DFT results

Compound  Space group  Case  experiment  Theory  Remark  Result
orthorhombic ZnGaNO  No. 26  -  -  BEEF-vdW  -  calculated largest energy gap near the Fermi level 1.368 eV; calculated highest occupied to lowest unoccupied eigenvalue gap 1.368 eV
orthorhombic Pd14ZnAs  No. 38  substitutional copper on the palladium site (CuPd) (site 1 of 7), 1 in 28  -  r2SCAN+SOC  doubtful: it includes the strain energy of another functional's geometry  substitution energy -0.17 eV
monoclinic W3S4Te2  No. 8  substitutional bismuth on the tellurium site (BiTe) (site 1 of 2), 1 in 6  -  optB88-vdW  doubtful: it includes the strain energy of another functional's geometry  substitution energy 1.42 eV
tetragonal ZrMo4  No. 87  (100) surface plane, 10.7 Å film  -  r2SCAN+rVV10  -  specific surface energy 3.00 J/m^2
tetragonal Sr4Au2N  No. 139  (100) surface plane, 12.6 Å film  -  PBEsol  -  density of states within about 0.2 eV of the Fermi energy 0.503 states/eV per atom
monoclinic TaNbP2  No. 7  -  -  r2SCAN  -  calculated bandgap 0.00 eV
triclinic CaGe2O5  -  -  volume = 11.35 Å³/atom (diffraction)  rigid-ion Morse (force field)  doubtful  volume 11.8 Å³/atom
monoclinic IrCu  No. 12  -  -  mTASK  -  density of states within about 0.2 eV of the Fermi energy 0.968 states/eV per atom
Fe4Co3PtNi2  P4mm  (110) surface, 4.0 Å film  -  HSE06  doubtful: it includes the strain energy of another functional's geometry  specific surface energy 2.03 J/m^2
monoclinic CaZnF5  No. 15  -  -  HSEsol  -  density of states within about 0.4 eV of the Fermi energy 0.348 states/eV per atom
Sn3Ge4Se2Te5  Cm  S substituting for Te (site 4 of 5), 6.67% S  -  PBEsol  -  calculated highest occupied to lowest unoccupied eigenvalue gap 0.062 eV
scheelite-type lanthanum orthoarsenate  -  substitutional germanium on the arsenic site (GeAs), 1 in 4  -  PBEsol  -  substitution energy 1.15 eV